[DFT (PBEsol)] magnesium nickel gold nitride (MgNi2AuN) [P4/mmm]: lowest q = 0 optical phonon frequency ν_opt (minus sign if imaginary) = 106.7 cm-1, ab-plane electron-phonon resistivity at 300 K = 33.82 micro-ohm cm, c-axis ρe-ph at 300 K = 27.79 micro-ohm cm, electron-phonon mass enhancement parameter λ = 0.417, electronic MFP λe (T = 300 K) = 4.339 nm
[DFT (PBEsol)] rubidium lead zinc sulfide (Rb2PbZn2S4) [C2/m]: vt (polycrystal) = 1.950 km s⁻¹, θD from the mean sound velocity = 219.4 K
[hybrid DFT (HSE06)] Zn2Mg2SeTe3 [P-4m2]: lowest q = 0 optical phonon frequency ν_opt (minus sign if imaginary) = 43.81 cm-1
[r2SCAN+D3(BJ)] SrN3Br [P21/m]: εs = 8.3
[DFT (PBEsol)] strontium sulfide (SrS2) [I4/mcm], at p = 3 GPa (remark: without LO-TO splitting): highest optical phonon frequency at Γ = 490 cm-1 [observed: SrS2 (C2/c): highest zone-centre phonon 474 cm⁻¹ (nanostructure, Raman)]
[DFT (r2SCAN)] CsLaS2 [R-3m]: ΔEf = -2.19 eV atom⁻¹
[DFT (r2SCAN)] wurtsalt ZrZnN2 [P3m1], biaxial ε∥ = -1.5%, (0001) plane: length of lattice vector a = 3.232 angstrom, c = 5.325 angstrom, ρ_calc = 6.366 g/cm^3, average distance from each atom to its closest neighbor = 2.028 angstrom, minimum distance from Zr to its nearest neighbors = 2.118 angstrom, maximum first-shell bond length around zirconium = 2.315 angstrom
[AM05] In4SSe [C2/m], under biaxial strain of +2% in the (001) plane, other dimensions fixed: density of electronic states g(E) within roughly 0.2 eV on either side of the Fermi level = 0.284 states/eV per atom
[rigid-ion Morse (force field)] Ca3SiO5 [P-43m]: Hill shear modulus = 34.81 GPa, Young's modulus (Voigt–Reuss–Hill average) = 93.63 GPa, C11 = 126.3 GPa, C12 = 87.59 GPa, C44 = 51.58 GPa, highest Γ-point phonon frequency of the simulation cell = 948.6 cm-1 [observed: Ca3SiO5 (phase not stated): Young's modulus 135 GPa]
[DFT (PBEsol)] barium yttrium silver selenide (BaYAgSe3) [Cmcm]: bulk modulus B0 = 49 GPa
[DFT (r2SCAN)] Y2AsBi [P4/nmm]: cell volume per atom = 32.2 Å3/atom
[DFT (r2SCAN)] NbCoSi [F-43m]: bulk modulus B0 = 208 GPa
[DFT (PBEsol)] NaCl-type NaBr: length of lattice vector a = 5.931 angstrom, ρ_calc = 3.276 g/cm^3, average distance from each atom to its closest neighbor = 2.965 angstrom, average distance between Na and its 6 nearest neighbours = 2.965 angstrom [observed: a = 5.973 Å (cubic, 298 K, asymmetric X-ray film method), density 3.2 g/cm³ (cubic, 298 K)]
[r2SCAN+D3(BJ)-ATM] ZrTiS3Se [Cm]: ΔEf = -1.64 eV atom⁻¹
[DFT (PBEsol)] barium lutetium oxide (Ba2Lu2O5) [P4/mmm], biaxial ε∥ = +3%, (001) plane: calculated direct band gap = 2.103 eV
[rSCAN] intermetallic SrPt4In [F-43m]: ΔEf = -0.68 eV atom⁻¹
[DFT (r2SCAN)] zirconium tantalum nitride (ZrTaN) [P4/nmm]: ab-plane electron-phonon resistivity at 300 K = 19.16 micro-ohm cm, c-axis ρe-ph at 300 K = 29.05 micro-ohm cm, electron-phonon mass enhancement parameter λ = 0.549, electronic MFP λe (T = 300 K) = 6.255 nm
[DFT (r2SCAN)] intermetallic AlSc4Zr [P4/mmm]: resistivity ρ at 300 K = 89.9 micro-ohm cm
[r2SCAN+rVV10] Hg2Pb2SeTe3 [R-3m] (remark: doubtful): density of electronic states g(E) within roughly 0.2 eV on either side of the Fermi level = 0.216 states/eV per atom
[PBEsol+DMFT] V3S2Se4 [P-3m1]: maximum long-time d-shell magnetic moment in the paramagnetic phase = 0.611 μB, maximum instantaneous local moment of a d shell = 1.923 μB, mass enhancement m*/m = 1.585
[DFT (r2SCAN)] In2Ca2I3Cl3 [Cm] (remark: doubtful): direction-averaged hole mass mh (harmonic mean) = 0.990 m_e
[DFT (r2SCAN)] Be2PN3 [Cmc2_1], ε_[001] = -0.75%, uniaxial: lowest q = 0 optical phonon frequency ν_opt (minus sign if imaginary) = 333.3 cm-1, mean high-frequency relative permittivity = 4.338, orientationally averaged refractive index in the long-wavelength limit = 2.083
[hybrid DFT (HSE06)] titanium gallium silicide (Ti6GaSi) [Pm-3]: cell volume per atom = 15.8 Å3/atom
[hybrid DFT (HSE06)] TlRbI2O6 [Pm]: ⟨dNN⟩ (Tl site, 12-fold coordination) = 3.301 angstrom
[DFT (r2SCAN)] TiGeO4 [Cmmm], with the lattice vectors of HfGeO4: average distance from each atom to its closest neighbor = 1.970 angstrom, ⟨dNN⟩ (Ti site, 6-fold coordination) = 2.013 angstrom
[PET-OMat-S (machine-learned potential)] Rb4SeTe [R-3m]: lowest q = 0 optical phonon frequency ν_opt (minus sign if imaginary) = 36.38 cm-1
[rVV10] lithium hafnium iodide (Li2HfI6) [R-3]: cell volume per atom = 33.9 Å3/atom
[vdW-DF-cx] Rb2CsIrO6 [Fm-3m]: cell volume per atom = 20.1 Å3/atom
[DFT (r2SCAN)] Sc4PAsBi2 [P2/m], at p = 1.5 GPa: lowest q = 0 optical phonon frequency ν_opt (minus sign if imaginary) = 72.59 cm-1
[r2SCAN+D3(BJ)-ATM] LiLa2AuO2Se2 [P-4m2]: electron effective mass m* = 0.30 m_e
[M06-SX] Cd2MgCaSe4 [P2/m]: calculated direct band gap = 1.873 eV
[DFT (PBEsol)] Ba3Sb2O8 [R-3m], biaxial ε∥ = -1.2%, (0001) plane: lowest q = 0 optical phonon frequency ν_opt (minus sign if imaginary) = -59.70 cm-1